Simulation summary

When zincblende gallium phosphide [F-43m, no. 216] is calculated with HSE06@PBE, the calculated energy gap is 2.3 eV. As measured, it has a band gap of 2.26 eV (cubic, 300 K).
When In5Ta6 [P63/mmc, no. 194] is calculated with r2SCAN, the density of states within about 0.4 eV of the Fermi energy is 0.451 states/eV per atom.
We ran PBEsol on the H_N defect (next to 2 Hf and 4 Zr) in ZrHfN2 [P4/mmm, no. 123] (1 of 16 replaced) and found that its density of states within about 0.4 eV of the Fermi energy is 0.309 states/eV per atom.
When diyttrium carbide electride(11-20) surface (5.3 Å thick) is calculated with PBEsol, the γ_surf is 1.5 J/m^2.
When the Mg_Sc defect in ScLa3Ge3 [P-6m2, no. 187] (1 of 4 replaced) is calculated with PBE, the density of states within about 0.4 eV of the Fermi energy is 0.602 states/eV per atom.
When the V_C⁰ defect in rocksalt tantalum carbide [Fm-3m, no. 225] (32-atom simulation cell) is calculated with PBE, the mean outward relaxation of the nearest neighbours around the defect is 0.046 Å and the maximum displacement of a host atom from its unrelaxed position is 0.046 Å.
When the Te_Ti⁰ defect in TiWS2Te2 [P-6m2, no. 187] (24-atom simulation cell) is calculated with PBE+D3(BJ), the density of states within about 0.4 eV of the Fermi energy is 0.479 states/eV per atom.
When the Sb_Ca defect in CdCaF4 [Pmmn, no. 59] (1 of 4 replaced) is calculated with PBE, the lattice parameter a is 3.885 Å, the b is 5.554 Å, the c-axis lattice parameter is 7.973 Å, the doped-site bond distance d_avg, averaged over the 8 nearest neighbours is 2.349 Å and the volume change per atom is 3.718 %.
We ran HSE06 on rocksalt hafnium nitride and found that its calculated energy gap is 0.0 eV. Measurements on it find a band gap of 0 eV (a metal, no gap).
When GaCsS2-mC16(001) surface (5.5 Å thick) is calculated with PBE, the E_vac − E_VBM is 5.0 eV.
We ran PBE on Pt2GeSi(100) surface [Pmn21, no. 31] (7.2 Å thick) (remark: doubtful: it includes the strain energy of another functional's geometry) and found that its γ_surf is 1.2 J/m^2.
We ran PBE0@PBE on the Li_Mg defect (site 1 of 2) in clinoenstatite-type magnesium metagermanate (x_Li = 25%) and found that its calculated max. energy gap near EF is 2.723 eV, its calculated E_LUMO − E_HOMO is 2.225 eV, its total spin magnetic moment of the cell is 1 Bohr magnetons and its maximum site-projected spin moment is 0.256 Bohr magnetons. As measured, undoped MgGeO3 (Pbca) has an optical gap of 5.68 eV (polycrystal, 295 K, diffuse reflectance).
When a sheet of SnCuO2 [P4mm] (1 layer) is calculated with LDA, the cleavage energy is 0.3 J/m^2.
When cotunnite-type calcium fluoride(010) surface (7.3 Å thick) is calculated with PBE, the mean nearest-neighbor separation is 2.264 Å, the slab thickness between the outermost nuclei is 6.226 Å and the shortest interatomic distance d_min is 2.255 Å.
When Sc6YGa3N10 [Amm2] is calculated with PET-MAD-S 1.6 (machine-learned potential) (remark: doubtful: the cell and its end members may not have kept one structure), the mixing energy relative to Sc3Ga2N5 and Sc3Y2N5 in the I4/mmm structure is 50.4 meV atom⁻¹.
We ran r2SCAN on dhcp aluminum(10-10) surface [P63/mmc, no. 194] (7.4 Å thick) (remark: doubtful: it includes the strain energy of another functional's geometry) and found that its γ_surf is 0.9 J/m^2. Measurements on Al (Fm-3m) find a mean surface energy of 1.14 J/m² (in ultra high vacuum or helium).
When a sheet of Sb2TeSe2 is calculated with PBEsol, the conduction band minimum below the vacuum level is 4.4 eV.
When Y substituting for Sr in SrCrO4 [P21/c] (1 in 4) is calculated with PBEsol, the total spin magnetic moment of the cell is 1 Bohr magnetons and the maximum site-projected spin moment is 0.362 Bohr magnetons.
We ran PBEsol on the (11-20) surface of ferroelectric LiNbO3 [R3c] (5.1 Å film) and found that its E_vac − E_VBM is 6.4 eV.
We ran r2SCAN on Cu2SrSb2(100) surface [P4/nmm, no. 129] (6.8 Å thick) and found that its E_vac − EF is 4.1 eV.
We ran PET-MAD-S 1.6+D3(BJ) (machine-learned potential) on antifluorite magnesium germanide(111) surface (11.1 Å thick) and found that its γ_surf is 0.9 J/m^2.
When Pd5Pt7Zn2Al2 [I-42m] is calculated with PBE (remark: doubtful: it includes the strain energy of another functional's geometry), the mixing energy relative to Pt6ZnAl and Pd6ZnAl in the P4/mmm structure is -4.466 meV atom⁻¹.
When GeSi2N4(010) surface [P21/m, no. 11] (5.9 Å thick) is calculated with PBE (remark: doubtful: it includes the strain energy of another functional's geometry), the γ_surf is 2.3 J/m^2.
When a neutral Sb-on-Ga antisite in GaBSb2 [R3m] (28-atom cell) is calculated with PBEsol (remark: doubtful: the average over energy may be far from the value at the Fermi level itself, and can even change the other way), the density of states within about 0.4 eV of the Fermi energy is 0.150 states/eV per atom.
We ran PBEsol on the (010) surface of In3AlGaAs5 [Cm] (4.2 Å film) and found that its γ_surf is 0.5 J/m^2.
When Al3Lu [P63/mmc, no. 194] is calculated with PBEsol, the volume per atom is 18 Å3/atom.
When the (11-20) surface of WMoN2 [P3m1] (8.7 Å film) is calculated with r2SCAN (remark: doubtful: it includes the strain energy of another functional's geometry), the γ_surf is 1.2 J/m^2.
When GeSb2Se4(11-20) surface [R-3m, no. 166] (9.7 Å thick) is calculated with r2SCAN, the E_vac − EF is 5.0 eV.
We ran LDA on the Sn_Ga defect (site 3 of 5) in AlGa5P6 [P3m1, no. 156] (x_Sn = 20%) (remark: doubtful) and found that its calculated max. energy gap near EF is 0.379 eV.
When stannous fluoride(001) surface [P41212, no. 92] (10.6 Å thick) is calculated with PBE, the mean nearest-neighbor separation is 2.116 Å, the slab thickness between the outermost nuclei is 8.329 Å and the shortest interatomic distance d_min is 2.078 Å.
We ran HSE06@PBE on tetragonal germanium dioxide(001) surface (4.4 Å thick) and found that its E_vac − E_VBM is 8.4 eV.
We ran optB86b-vdW on rocksalt nickel oxide(110) surface (4.3 Å thick) (remark: doubtful) and found that its E_vac − EF is 4.8 eV. As measured, NiO (NaCl type, Fm-3m) has a work function of 5.55 eV.